DFT results

Crystal  Space group  System  Functional  Result  measured
orthorhombic K₂AgZnCl₅  Cmc2₁  -  r2SCAN+rVV10  mean Bader charge (K) 0.85 e; mean Bader charge (Ag) 0.58 e; mean Bader charge (Zn) 1.18 e; mean Bader charge (Cl) -0.69 e  -
Cs2SrPu2O7  Aem2  -  r2SCAN+U  nearest neighbours (Pu–O) 1.97 Å; nearest neighbours (Sr–O) 2.64 Å; nearest neighbours (Cs–O) 2.97 Å  -
orthorhombic Pd₄TlSb₂As  Imm2  121Sb Mössbauer spectrum  DFT-r2SCAN  isomer shift against InSb (Sb) -0.43 mm/s; quadrupole coupling (Sb) -1.61 mm/s; field gradient Vzz (Sb) 3.66 ×10²¹ V/m²; field gradient's asymmetry (Sb) 0.49  -
Sr2BiScO6  Fm-3m  -  DFT-r2SCAN  electrons per atom (filled shells, Bi 6s) 0.9; band centre from the valence band top (filled shells, Bi 6s) -8.47 eV; electrons per atom (filled shells, Bi 6p) 1.1; band centre from the valence band top (filled shells, Bi 6p) -4.04 eV; electrons per atom (filled shells, Sc 3d) 1.3; band centre from the valence band top (filled shells, Sc 3d) -2.56 eV  -
trigonal Ca₁₀(AsO₄)₆Se  P3̄  -  DFT-r2SCAN  electrons per atom (filled shells, Se 4p) 5.4; band centre from the valence band top (filled shells, Se 4p) -0.19 eV  -
tetragonal Sc₂NiZn  P4/mmm  -  DFT-r2SCAN  mean interband ε2 from 800 to 2500 nm 23  -
tetragonal W₂AlGe₃  P4mm  -  DFT-r2SCAN  resistivity times mean free path along worst axis 39.3 ×10⁻¹⁶ Ω m²  -
tetragonal La₂MgBi  P4/mmm  -  r2SCAN+rVV10  absorption of a small sphere in water (400 to 700 nm) 15 μm²/μm³; absorption of a small sphere in water (700 to 1350 nm) 4.1 μm²/μm³  -
cubic KSbO₃  Fd3̄m  -  DFT-r2SCAN  mean electron mass 0.29 m_e  -
orthorhombic Ba₃Pt₃Zn₂  Cmcm  -  DFT-r2SCAN  plasma frequency 2.37 eV; rms Fermi velocity 3.70 ×10⁵ m/s; resistivity times mean free path 34.5 ×10⁻¹⁶ Ω m²; lowest plasma frequency 2.12 eV; highest plasma frequency 2.53 eV; resistivity times mean free path along best axis 31.7 ×10⁻¹⁶ Ω m²  -
tetragonal SrGa₂Te₄  I422  -  r2SCAN+rVV10  computed least direct gap 0.84 eV; computed band gap with spin-orbit coupling 0.37 eV  SrGa2Te4 (I4/mcm): band gap 0.93 eV (powder, 295 K, diffuse reflectance)
tetragonal FeAu₃  P4/mmm  -  DFT-r2SCAN  absorption of a small sphere in water (400 to 700 nm) 23 μm²/μm³; absorption of a small sphere in water (700 to 1350 nm) 3.4 μm²/μm³  -
AgNi2Te3  P-3m1  -  DFT-r2SCAN  interband ε2 (3 eV) 8.3; interband ε2 (5 eV) 6.9  -
Cs2AgCmI6  Fm-3m  -  DFT-HSE06  computed least direct gap 3.62 eV; computed band gap with spin-orbit coupling 2.92 eV  -
tetragonal Ti₅Fe₄Zn  P4/mmm  -  DFT-r2SCAN  bulk modulus 150 GPa  -
tetragonal Sc₂Mg₂IrIn₆  P4/mmm  193Ir Mössbauer spectrum  DFT-r2SCAN  isomer shift against Ir metal (Ir) -0.76 mm/s  -
monoclinic PdAu₄  C2/m  -  DFT-r2SCAN  permittivity at 633 nm (ε1) -7.9; permittivity at 633 nm (ε2) 14  -
triclinic C₁₄H₁₄CoN₂O₄  P1̄  -  DFT-HSE06  computed least direct gap 2.94 eV  -
trigonal LaScPd₂Ge₂  P3̄m1  -  DFT-r2SCAN  permittivity at 633 nm (ε1) 3.4; permittivity at 633 nm (ε2) 12  -
tetragonal Sc₂NpO₆  P4₂/mnm  -  DFT-HSE06  computed band gap 3.73 eV  -
CaPdAuGe  P4/nmm  -  DFT-r2SCAN  width of hyperbolic range 0.00 eV; mean interband ε2 from 800 to 2500 nm 26  -
tetragonal ZrSnO₄  I4̄m2  -  DFT-r2SCAN  bulk over shear modulus 4.01; longitudinal sound speed 6.64 km/s; transverse sound speed 2.87 km/s; mean sound speed 3.25 km/s; Debye temperature 400 K; minimum lattice thermal conductivity 1.2 W/(m K)  -
hexagonal SnSeS  P6₃mc  -  r2SCAN+rVV10  bulk over shear modulus 1.55; longitudinal sound speed 3.51 km/s; transverse sound speed 2.06 km/s; mean sound speed 2.29 km/s; Debye temperature 234 K; minimum lattice thermal conductivity 0.50 W/(m K)  -
orthorhombic VOBr  Pmmn  -  DFT-HSE06  computed band gap 2.81 eV  -
rhombohedral FrRbBr₂  R3̄m  -  r2SCAN+rVV10  distance to the next valence band 0.00 eV  -
Cu3Se2  R32  -  DFT-r2SCAN  nearest neighbours (Cu–Se) 2.45 Å  -
tetragonal BaPbSnBr₆  P4₂nm  -  r2SCAN+rVV10  energy of formation -1.39 eV/atom  -
monoclinic Nb₂V₃Mo₆  C2/m  -  DFT-r2SCAN  nearest neighbours (Mo–Mo) 2.63 Å; nearest neighbours (V–Mo) 2.65 Å; nearest neighbours (Nb–V) 2.72 Å  -
orthorhombic Ti₄Mo₃Pd  Pmmm  -  DFT-r2SCAN  shear modulus 50.0 GPa; Young's modulus 137 GPa; Poisson ratio 0.37; density 7.79 g/cm³; hydrostatic bulk modulus 180 GPa; universal anisotropy index 0.37  -
orthorhombic CsYBeTe₃  Cmcm  -  r2SCAN+rVV10  mean Bader charge (Cs) 0.79 e; mean Bader charge (Y) 1.86 e; mean Bader charge (Be) 1.52 e; mean Bader charge (Te) -1.39 e  -
AlTi₃N₂ MAX phase  -  -  DFT-r2SCAN  colour CIELAB (L*) 80; colour CIELAB (a*) 1; colour CIELAB (b*) 0.00; colour CIELAB (C*) 1  -
hexagonal LaNiZn₄  P6̄m2  -  DFT-r2SCAN  interband ε2 (3 eV) 11; interband ε2 (5 eV) 7.0  -